Simulation summary

| crystal | space group | system | functional | remark | calculated energy gap [eV] | measured |
|---|---|---|---|---|---|---|
| HfRb2Cl6 | P-3m1, no. 164 | - | evGW0@r2SCAN | - | 7.40 | - |
| CsAuZrF6 | C2 | - | WC | - | 1.81 | - |
| ZrRb2F6 | Fm-3m, no. 225 | - | DFT-HSE06 | - | 9.19 | - |
| ordered Mg0.25Cd0.75S | P3m1, no. 156 | - | DFT-HSE06 | - | 2.54 | - |
| ZrHf2SSe5 | P3m1, no. 156 | - | HISS | - | 1.30 | - |
| PbMnSc | P63/mmc, no. 194 | - | DFT-PBEsol | - | 0.00 | - |
| V6C3N | R3 | on the lattice of Ta6C3N | PBEsol+DMFT | - | 0.00 | - |
| AuNi2W | P4/mmm, no. 123 | - | DFT-PBEsol | - | 0.00 | - |
| TiW2N3 | P63mc | - | DFT-PBEsol | - | 0.00 | - |
| Pb3GeSSe3 | Cm, no. 8 | on the lattice of Pb3SnSSe3 | RS-DDH+SOC | - | 0.68 | - |
| NiAg2SnTe4 | I-42m | - | MS0 | - | 0.00 | - |
| Ru2LaGeP | I4mm, no. 107 | +2% biaxial strain in the (001) plane | mBEEF | - | 0.00 | - |
| ordered In0.8Ga0.2As | Imm2, no. 44 | - | r2SCAN+rVV10 | doubtful: the gap is so narrow that the bands may be crossed or inverted | 0.13 | In0.8Ga0.2As (alloy, zinc blende, F-43m): band gap = 0.56 eV (film, 77 K, photoluminescence) |
| Ga5Sb3Se3 | Pmm2 | on the lattice of Al5Sb3Se3 | DFT (LDA) | doubtful: the gap is so narrow that the bands may be crossed or inverted | 0.04 | - |
| BiGaTeO6 | P312 | - | HLE17 | - | 2.73 | band gap = 3.49 eV (298 K, UV-vis diffuse reflectance) |
| alpha-Ga2O3 | R-3c, no. 167 | -3.6% biaxial strain in the (10-10) plane, other dimensions held | DFT-r2SCAN | - | 4.33 | unstrained Ga2O3 (α, corundum, R-3c): band gap = 5.1 eV |
| WNi4 | I4/mmm | on the lattice of WRh4 | DFT (LDA) | - | 0.00 | - |
| ZnS | P63mc | at 2.5 GPa | DFT (LDA) | - | 2.00 | ZnS (β, F-43m) at ambient pressure: band gap = 3.54 eV (300 K) |
| MgZnTe2 | P-4m2 | +2.4% uniaxial strain along [001], other dimensions held | DFT-PBEsol | - | 1.43 | - |
| Al6NbZr | C2/m, no. 12 | - | HISS | - | 0.00 | - |
| In2NAs | P3m1, no. 156 | +1.5% biaxial strain in the (10-10) plane | DFT (LDA) | - | 0.00 | - |
| Au4Fr4Se3S | Imm2, no. 44 | at 4.5 GPa | DFT-HSE06 | - | 2.42 | - |
| Al2NP | Pmc21, no. 26 | -4.5% uniaxial strain along [010] | DFT-HSE06 | - | 1.72 | - |
| TiMo2Te6 | R-3, no. 148 | on the lattice of Hf2TiTe6 | DFT (LDA) | - | 0.00 | - |
| ZnHgSSe | R3m, no. 160 | -1% biaxial strain in the (0001) plane | DFT-PBEsol | - | 0.00 | - |
| In2AlP2As | I-4m2 | on the lattice of Ga2AlP2As | RS-DDH | - | 1.77 | - |
| ordered MgS0.8Te0.2 | R3m, no. 160 | - | DFT-HSE06 | - | 2.11 | - |
| anti-K2NiF4-type Ca4Sb2O | - | - | DFT-HSE06 | - | 1.59 | - |
| PbAl3Hf8 | P422, no. 89 | - | DFT-HSE06 | - | 0.00 | - |
| Ta4Ti4SiGe3 | Amm2, no. 38 | - | HSE03 | - | 0.00 | - |
| Zn3LiTlO4 | Cm, no. 8 | - | r2SCAN+D4 | - | 2.16 | - |
| thortveitite-type Sc2Ge2O7 | - | +1.5% biaxial strain in the (100) plane | DFT-r2SCAN | - | 4.94 | - |